{"compound": "Ca2(OH)4·3H2O", "space_group": "C2", "system": "compare: mixture", "method": "DFT (PBEsol)", "V_PBEsol [Å³/atom]": 8.80, "energy of formation ΔEf (GGA-PBEsol) [eV/atom]": -1.549}
{"compound": "Chevrel-phase lead molybdenum sulfide", "system": "compare: mixture", "observed": "volume = 18.63 Å³/atom (diffraction)", "method": "DFT (PBEsol)", "V_PBEsol [Å³/atom]": 18.17, "energy of formation ΔEf (GGA-PBEsol) [eV/atom]": -0.755, "largest magnetic moment on any atom in GGA-PBEsol [μ_B]": 0.00}
{"compound": "ThIr5", "space_group": "P6/mmm", "system": "compare: mixture", "observed": "volume = 17.61 Å³/atom (diffraction)", "method": "DFT (PBEsol)", "V_PBEsol [Å³/atom]": 17.33, "energy of formation ΔEf (GGA-PBEsol) [eV/atom]": -0.375}
{"compound": "NaPbF3", "space_group": "R3c", "system": "compare: mixture", "method": "DFT (PBEsol)", "V_PBEsol [Å³/atom]": 16.20, "energy of formation ΔEf (GGA-PBEsol) [eV/atom]": -2.464}
{"compound": "TaZn3", "space_group": "Pm-3m", "system": "compare: unasked", "method": "DFT (PBEsol)", "V_PBEsol [Å³/atom]": 14.46, "energy of formation ΔEf (GGA-PBEsol) [eV/atom]": -0.090}
{"compound": "YB4", "space_group": "P4/mbm", "system": "compare: elements", "observed": "volume = 10.16 Å³/atom (diffraction), formation enthalpy = -261.7 kJ/mol (UB4 type, 298 K, reaction calorimetry with Pt)", "method": "DFT (PBEsol)", "V_PBEsol [Å³/atom]": 9.95, "energy of formation ΔEf (GGA-PBEsol) [eV/atom]": -0.625}
{"compound": "Sr3Ta5O15", "space_group": "P4/mmm", "system": "compare: mixture", "method": "DFT (PBEsol)", "V_PBEsol [Å³/atom]": 13.53, "energy of formation ΔEf (GGA-PBEsol) [eV/atom]": -3.061}
{"compound": "ordered Sn0.6Ge0.4O2", "space_group": "P21/c", "system": "compare: mixture", "method": "DFT (PBEsol)", "V_PBEsol [Å³/atom]": 10.86, "energy of formation ΔEf (GGA-PBEsol) [eV/atom]": -1.684}
{"compound": "LuCo2B6", "space_group": "Immm", "system": "compare: mixture", "method": "DFT (PBEsol)", "V_PBEsol [Å³/atom]": 8.48, "energy of formation ΔEf (GGA-PBEsol) [eV/atom]": -0.509}
{"compound": "SbBO3", "space_group": "Pna21", "system": "compare: mixture", "method": "DFT (PBEsol)", "V_PBEsol [Å³/atom]": 13.53, "energy of formation ΔEf (GGA-PBEsol) [eV/atom]": -1.846}
{"compound": "K2PtAt6", "space_group": "P4/mnc", "system": "compare: unasked", "method": "DFT (PBEsol)", "V_PBEsol [Å³/atom]": 38.67, "energy of formation ΔEf (GGA-PBEsol) [eV/atom]": -0.608}
{"compound": "SrCd2Si2", "space_group": "I4/mmm", "system": "compare: mixture", "method": "DFT (PBEsol)", "V_PBEsol [Å³/atom]": 21.81, "energy of formation ΔEf (GGA-PBEsol) [eV/atom]": -0.255}
{"compound": "Cs2Mn3Te4", "space_group": "Ibam", "system": "compare: mixture", "observed": "volume = 35.18 Å³/atom (108 K, diffraction)", "method": "DFT (PBEsol)", "V_PBEsol [Å³/atom]": 32.26, "energy of formation ΔEf (GGA-PBEsol) [eV/atom]": -0.484, "largest magnetic moment on any atom in GGA-PBEsol [μ_B]": 3.91}
{"compound": "Pd2CuSn", "space_group": "Fm-3m", "system": "compare: mixture", "method": "DFT (PBEsol)", "V_PBEsol [Å³/atom]": 15.10, "energy of formation ΔEf (GGA-PBEsol) [eV/atom]": -0.414}
{"compound": "magnesium hydroxide", "space_group": "Fdd2", "system": "compare: structure", "observed": "Mg(OH)2 (P-3m1): formation enthalpy = -924.3 kJ/mol, or -1.916 eV per atom (at 298 K); Mg(OH)2 (P-3m1): volume = 8.20 Å³/atom (diffraction)", "method": "DFT (PBEsol)", "V_PBEsol [Å³/atom]": 7.22, "energy of formation ΔEf (GGA-PBEsol) [eV/atom]": -1.767}
{"compound": "Li4CoO4", "space_group": "Cmcm", "system": "compare: mixture", "method": "DFT (PBEsol)", "V_PBEsol [Å³/atom]": 9.62, "energy of formation ΔEf (GGA-PBEsol) [eV/atom]": -1.590, "largest magnetic moment on any atom in GGA-PBEsol [μ_B]": 2.80}